Calculated properties

Formula  Space group  System  Functional  Result  experimental value
CaAsH  P2_1/m  -  rSCAN  formation energy -0.83 eV/atom  -
SnPb2MgSe4  C2/m  P = 3 GPa  hybrid DFT (HSE06)  calculated smallest direct gap 0.803 eV  -
Mg2Hg2S3Se  P3m1  on the lattice of Mg2Cd2S3Se  DD-PBE0  calculated band gap 1.31 eV  -
TiZn6O8  Fm-3m  uniaxially strained by +0.75% along [111]  WC  energy relative to the unstrained cell 0.286 meV/atom; uniaxial stress, positive in tension 1.202 GPa  -
Cu7Zn  Fm-3m  -  DFT-PBEsol  lowest optical phonon at the zone centre (negative if imaginary) 111.7 cm⁻¹; electron-phonon coupling constant λ 0.150; electrons' mean free path at 300 K 29.54 nm  -
Zr6AuAg  Pm-3  -  DFT-PBEsol  density of states within about 0.2 eV of the Fermi level 1.211 states/eV per atom; shear modulus (Hill average) 51.14 GPa; Young's modulus (Hill average) 134.5 GPa; elastic constant C11 221.8 GPa; elastic constant C12 70.29 GPa; elastic constant C44 39.12 GPa  -
ZnGaInO4  R3m  uniaxially strained by -1.5% along [1-100]  DFT (r2SCAN)  calculated band gap 1.74 eV  unstrained ZnGaInO4 (R-3m): band gap = 3.27 eV (powder, optical gap)
ZnBaO2  P3_121  -  hybrid DFT (HSE06)  lattice constant a 5.887 Å; lattice constant c 6.727 Å; density 5.791 g/cm³; mean distance to the nearest neighbour 2.110 Å  a = 5.927 Å (hexagonal, distorted low-quartz type)